Calculated properties

With DFT-PBEsol, we obtain for InAgO (Cmme) a volume per atom of 18 Å3/atom. Calculations on trigonal GaInN<sub>2</sub> (P3m1, trigonal) with PET-MAD-S 1.6 (machine-learned potential) yield a volume per atom of 13 Å3/atom. Calculations on YLuSe2F2 (R-3m) with DFT-PBE yield a volume per atom of 21 Å3/atom. Calculations on orthorhombic zirconium titanate (Pmn2<sub>1</sub>, orthorhombic) (+2% (001) biaxial strain) with rigid-ion Morse (force field) yield a volume per atom of 19 Å3/atom. With DFT-PBE, we obtain for tetragonal NbZrBa<sub>2</sub>O<sub>6</sub> (P4/mmm, tetragonal) a volume per atom of 15 Å3/atom. With MACE-MPA-0 (machine-learned potential), we obtain for rhombohedral Mn<sub>4</sub>Te<sub>3</sub>Se (R-3m, rhombohedral) a volume per atom of 23 Å3/atom. Calculations on cubic hafnium orthosilicate (F-43m, cubic) (-2.25% (001) biaxial strain) with DFT-PBEsol yield a volume per atom of 23 Å3/atom. In experiments on unstrained HfSiO4 (I41/amd), the volume is 10.73 Å³/atom (diffraction). With rev-vdW-DF2, we obtain for SnPbSeTe (P4/mmm) (+3% uniaxial strain along [001]) a volume per atom of 33 Å3/atom. With PET-MAD-S 1.6+D3(BJ) (machine-learned potential), we obtain for TaVO5 (I4mm) (at 2 GPa) a volume per atom of 17 Å3/atom. Experimentally, TaVO5 (Pnma) at ambient pressure has a volume of 16.19 Å³/atom (diffraction). Calculations on eskolaite (chromic oxide) (+0.5% (11-20) biaxial strain) with PET-OMat-S (machine-learned potential) yield a volume per atom of 10 Å3/atom. Experiment gives unstrained Cr2O3 (R-3c) a volume of 9.64 Å³/atom (diffraction). Calculations on rock salt cesium chloride (Fm-3m, cubic) with vdW-DF-C09 yield a volume per atom of 40 Å3/atom. In experiments on it, the volume is 43.24 Å³/atom (diffraction). With DFT-PBE, we obtain for tetragonal copper(II) oxide (P4<sub>2</sub>/mmc, tetragonal) (-4.5% (001) biaxial strain) a volume per atom of 11 Å3/atom. In experiments on unstrained CuO (C2/c), the volume is 10.13 Å³/atom (diffraction).